[AM05] matlockite PbFCl, pressure: 4 GPa: calculated energy band gap = 3.39 eV [experiment: PbFCl (P4/nmm) at ambient pressure: optical gap 4.59 eV (single crystal, transmission edge)]